{"compound": "AsVSe4", "space_group": "No. 187", "system": "keeping the SbVSe4 lattice", "method": "LDA", "density of electronic states g(E) within roughly 0.2 eV on either side of the Fermi level [states/eV per atom]": 0.478, "spin polarisation near the Fermi level [%]": -25.19, "highest spin magnetic moment among all atomic sites [Bohr magnetons]": 0.913}
{"compound": "SiSSe", "space_group": "No. 156", "method": "PBE+D3(BJ)", "volume per atom [Å³/atom]": 19}
{"compound": "Au2NiAg", "space_group": "F-43m", "method": "r²SCAN", "enthalpy of formation [eV/atom]": 0.2}
{"compound": "ordered PbZr0.5Ti0.5O3", "space_group": "No. 99", "system": "-3% uniaxial deformation along [110]", "method": "PBEsol", "cell length a [Å]": 3.932, "c-axis length [Å]": 8.678, "mass density [g/cm^3]": 8.043, "average distance from each atom to its closest neighbor [Å]": 2.053, "min. Ti–1NN distance [Å]": 1.767, "maximum first-shell Ti–neighbour separation r_max [Å]": 1.767}
{"compound": "TlVP2Br2", "space_group": "P-6m2", "method": "PBE+D3(BJ)", "enthalpy of formation [eV/atom]": -0.4}
{"compound": "SrCaMn2O5", "space_group": "No. 47", "method": "HSEsol", "total magnetic moment per atom [Bohr magnetons per atom]": 0.8}
{"compound": "NaNb4O5F", "space_group": "P4/mmm", "system": "+2% biaxial strain in the (001) plane, other dimensions held", "method": "SCAN", "density of electronic states g(E) within roughly 0.4 eV on either side of the Fermi level [states/eV per atom]": 0.204}
{"compound": "β-Li3N", "space_group": "P63/mmc", "method": "LDA", "total (electronic + ionic) dielectric constant": 12, "measured": "Li3N (P6/mmm): static permittivity = 10.5 (in the basal plane, infrared reflectivity)"}